Er2Au2Sn in P42/mnm by r2SCAN with the coupling to phonons => Sommerfeld coefficient γ in r2SCAN 4.84 mJ/(mol K²)
TlSe-type TlInS2 in I4/mcm by r2SCAN => formation energy -0.68 eV/atom
TiGa3 in #221 by G0W0 from r2SCAN => lifetime of electrons at 2 eV by G0W0 4.1 fs, inelastic mean free path of electrons at 2 eV by G0W0 1.8 nm, inelastic mean free path of electrons at 5 eV by G0W0 1.1 nm, lifetime of holes at 2 eV by G0W0 8.7 fs, inelastic mean free path of holes at 2 eV by G0W0 6.2 nm
ScMg3B8 in Fmmm by r2SCAN => phonon-limited resistivity at 300 K along the best direction in r2SCAN 20.91 μΩ cm
Hg3SbO2F6 in #166 by r2SCAN+rVV10 => formation energy -1.60 eV/atom
OsO3 in #221 by r2SCAN => density 7.63 g/cm³, energy above competing phases 7 meV/atom, cohesive energy 5.21 eV/atom, states at Fermi level 0.37 per eV per atom
TaF3 in #221 by r2SCAN+rVV10 => density 5.64 g/cm³, energy above competing phases 466 meV/atom, cohesive energy 5.39 eV/atom, states at Fermi level 0.47 per eV per atom
BaSeO3 in #160 by r2SCAN, harmonic => lowest optical phonon at Γ (negative if imaginary) by r2SCAN 101 cm⁻¹, highest phonon at Γ without the LO shift by r2SCAN 752 cm⁻¹, lowest phonon among the waves that double the cell (negative if imaginary) by r2SCAN -41 cm⁻¹, most imaginary phonon (negative, or 0 if there is none) by r2SCAN -41 cm⁻¹, top of the phonon spectrum by r2SCAN 787 cm⁻¹
Sr3LuBi3 in R3c by HSE06 => calculated band gap 0.93 eV
L-SbOF in #62 by r2SCAN+D4 => volume 16.4 Å³/atom [observed: volume 16.62 Å³/atom (diffraction)]
ZnGa2SnN4 in Pmn21, temperature: 300 by Boltzmann equation in r2SCAN => mean lattice thermal conductivity in r2SCAN at 300 K 66.9 W/(m K), lattice thermal conductivity in its worst direction at 300 K by the Boltzmann equation in r2SCAN 62.37 W/(m K), ratio of the best direction's lattice thermal conductivity to the worst's at 300 K by the Boltzmann equation in r2SCAN 1.13, mean width of the phonons, as a share of their frequency, at 300 K by the Boltzmann equation in r2SCAN 0.33 %, share of the lattice thermal conductivity that is tunnelling between modes at 300 K by the Boltzmann equation in r2SCAN 0.22 %
Ti16Co13 in #217, double counting: fixed, kelvin: 600, wavelength: 250 by r2SCAN+DMFT at 600 K with a fixed double counting => paramagnet's gap in DMFT's optics 0.0 eV, reflectance at 250 nm by DMFT 58 %, absorption coefficient at 250 nm by DMFT 134.4 per μm, weight of the conductivity under 0.5 eV by DMFT, as a share of the bands' 106 %, solar absorptance of a metal's flat surface by DMFT 36 %, daylight transmittance of a metal's 10 nm film by DMFT 15 %
La2GaGe2 in #12 by r2SCAN => shear modulus 43 GPa, Young's modulus 106 GPa
Zn2PbN (10-13) surface in #194 by r2SCAN => surface energy 0.33 J/m2
Pb5InTe4 in I4/mmm by r2SCAN+rVV10, from the Fermi surface => mean plasma frequency 4.32 eV
Sr4CrTiV2O12 in #65 by r2SCAN+U => shear modulus 115 GPa, Young's modulus 285 GPa
VOF in P21/m by r2SCAN+U+rVV10 => largest atomic moment 1.57 μB, magnetisation 0.78 T, lead of parallel spins over the best other order 3 meV per magnetic atom
Si2TeS3 in C2 by r2SCAN => bulk modulus 26 GPa
galena (PbS) in #225, gap: G0W0, wavelength: 365, period: 100, width: 30, height: 150 by r2SCAN with the gap of G0W0 from r2SCAN, with independent particles => film's refractive index n at 365 nm 4.85, film's extinction coefficient k at 365 nm 2.84
MgCd2Sb2 in #142 by HSE06 => calculated least direct gap 0.78 eV
ordered InAs0.25P0.75 in #121 by r2SCAN+rVV10 => shear modulus 32 GPa, Young's modulus 84 GPa
V2Mo2O11 in #31 by r2SCAN+U => shear modulus 44 GPa, Young's modulus 114 GPa
YS2 in #12 by r2SCAN => volume 23.0 Å³/atom
HgIn in #166 by r2SCAN+rVV10 => bulk modulus 42 GPa